compound & symmetry & functional & remark & result & expt. \\
\hline
CuPt & #51 & GGA-PBEsol & - & crystal density 16.21 g cm⁻³; average nearest-neighbor distance 2.587 Å; a 4.330 Å; unit-cell edge length b 2.775 Å; lattice parameter c 4.411 Å; ⟨dNN⟩ (Cu site, 12-fold coordination) 2.663 Å & CuPt (hongshiite, R-3m): density 15.75 g/cm³ \\
WTiO4 & #52 & GGA-PBEsol & - & crystal density 8.421 g cm⁻³; average nearest-neighbor distance 1.954 Å; a 4.890 Å; unit-cell edge length b 9.448 Å; lattice parameter c 5.049 Å; ⟨dNN⟩ (Ti site, 4-fold coordination) 1.948 Å & - \\
Au2InSn & #123 & GGA-PBEsol & - & crystal density 12.60 g cm⁻³; average nearest-neighbor distance 2.986 Å; a 3.705 Å; lattice parameter c 6.022 Å; ⟨dNN⟩ (In site, 10-fold coordination) 3.010 Å & - \\
Rh6SnPb & #8 & r²SCAN & - & crystal density 12.68 g cm⁻³; average nearest-neighbor distance 2.739 Å; a 12.73 Å; unit-cell edge length b 7.628 Å; lattice parameter c 8.048 Å; cell angle beta (conventional cell) 108.4 degrees & - \\
Hg2MgZnSe4 & #40 & HSE & - & crystal density 6.206 g cm⁻³; average nearest-neighbor distance 2.537 Å; a 8.508 Å; unit-cell edge length b 8.474 Å; lattice parameter c 11.98 Å & - \\
RbMnP & #129 & rev-vdW-DF2 & doubtful: this method may have relaxed the cell to another structure than the given one & crystal density 3.358 g cm⁻³; average nearest-neighbor distance 2.681 Å; a 3.921 Å; lattice parameter c 11.03 Å; ⟨dNN⟩ (P site, 4-fold coordination) 2.332 Å & a = 4.266 Å (powder, 12.5 K, neutron diffraction) \\
BiTaO4 & #36 & r²SCAN & - & crystal density 9.027 g cm⁻³; average nearest-neighbor distance 2.018 Å; a 3.929 Å; unit-cell edge length b 15.16 Å; lattice parameter c 5.607 Å; ⟨dNN⟩ (Ta site, 6-fold coordination) 1.990 Å & BiTaO4 (phase not stated): density 9.149 g/cm³ (from XRD lattice parameters) \\
SnSeO5 & #15 & r²SCAN & - & crystal density 4.582 g cm⁻³; average nearest-neighbor distance 1.733 Å; a 6.996 Å; unit-cell edge length b 8.791 Å; lattice parameter c 7.185 Å; cell angle beta (conventional cell) 114.4 degrees & - \\
LaMo2Si2C & P4/mmm & r²SCAN & - & crystal density 6.734 g cm⁻³; average nearest-neighbor distance 2.336 Å; a 4.238 Å; lattice parameter c 5.478 Å; ⟨dNN⟩ (Mo site, 2-fold coordination) 2.119 Å & - \\
Au2Ni2In2BiSb & #6 & r²SCAN & - & crystal density 10.80 g cm⁻³; average nearest-neighbor distance 2.643 Å; a 5.294 Å; unit-cell edge length b 4.149 Å; lattice parameter c 7.504 Å; cell angle beta (conventional cell) 91.83 degrees & - \\
Mg5Cd3 & #65 & r²SCAN & - & crystal density 4.486 g cm⁻³; average nearest-neighbor distance 3.007 Å; a 8.041 Å; unit-cell edge length b 9.226 Å; lattice parameter c 4.579 Å; mean first-shell distance at the Cd site 3.198 Å & - \\
alpha-CF4 & - & HSE06+D3 & - & crystal density 2.178 g cm⁻³; average nearest-neighbor distance 1.326 Å; cell angle beta (conventional cell) 119.4 degrees; minimum distance from F to its nearest neighbors 1.325 Å; distance from fluorine to the furthest atom in its first coordination sphere 1.326 Å & - \\
Ag3InAl2Se6 & #24 & HSE & - & crystal density 5.166 g cm⁻³; average nearest-neighbor distance 2.500 Å; a 6.044 Å; unit-cell edge length b 6.060 Å; lattice parameter c 33.92 Å & - \\
WInCl6 & F-43m & r²SCAN & - & crystal density 3.649 g cm⁻³; average nearest-neighbor distance 2.468 Å; a 9.763 Å; ⟨dNN⟩ (In site, 12-fold coordination) 3.454 Å & - \\
Y3Ir3Sn & #63 & GGA-PBEsol & - & crystal density 10.83 g cm⁻³; average nearest-neighbor distance 2.706 Å; a 4.349 Å; unit-cell edge length b 10.21 Å; lattice parameter c 13.28 Å; mean first-shell distance at the Ir site 2.552 Å & - \\
Cr2SnC & R3m & r²SCAN & - & crystal density 7.169 g cm⁻³; average nearest-neighbor distance 2.260 Å; a 3.090 Å; lattice parameter c 19.72 Å; ⟨dNN⟩ (Sn site, 12-fold coordination) 2.977 Å & - \\